First-principles data

Compound & Space group & System & Method & Remark & Result & experiment \\
\hline
molybdenum (Mo) & - & - & r²SCAN & - & average DOS within approximately ±0.2 eV of the Fermi level 0.564 states/eV per atom; Fermi-surface average of v$_F$ 8.389 10⁵ m/s; G$_{VRH}$ 128.3 GPa; VRH Young's modulus 332.9 GPa; elastic stiffness c11 496.9 GPa; elastic stiffness c12 163.4 GPa & shear modulus = 117 GPa (297 K), Young's modulus = 317 GPa (bcc, 294 K), C11 = 460 GPa (bcc), C12 = 176 GPa (single crystal, 293 K, ultrasonic) \\
Ti5Se4 & I4/m & -1.5% biaxial strain in the (001) plane & r²SCAN & - & average DOS within approximately ±0.2 eV of the Fermi level 0.663 states/eV per atom; strain energy 4.908 meV/atom; mean in-plane normal stress in the tension-positive convention -3.045 GPa & - \\
HfSSe & P3m1, trigonal & - & GGA-PBE & doubtful: it includes the strain energy of another functional's geometry & heat of formation -1.4 eV/atom & - \\
Ta5N6 & P63/mcm & +3% biaxial strain in the (10-10) plane & GGA-PBEsol & - & average volume per atom 11 Å3/atom & unstrained Ta5N6 (P63/mcm): volume = 10.92 Å³/atom (diffraction) \\
ordered Mg$_{0.5}$Zn$_{0.5}$S & Cm, monoclinic & +2.4% biaxial strain parallel to (001), zero out-of-plane strain & GGA-PBE & - & calculated direct gap E$_g$,dir 2.426 eV & - \\
SrAl$_2$TiO$_6$ & R32, rhombohedral & - & r²SCAN & doubtful: it includes the strain energy of another functional's geometry & heat of formation -3.1 eV/atom & - \\
InAl$_2$As$_2$Bi & P3m1, trigonal & - & r²SCAN & - & bulk modulus 55 GPa & - \\
NbSnC$_2$ & P$\bar{4}$m2, tetragonal & - & GGA-PBEsol & without LO-TO splitting & ω$_{max}$(Γ) 620 1/cm & - \\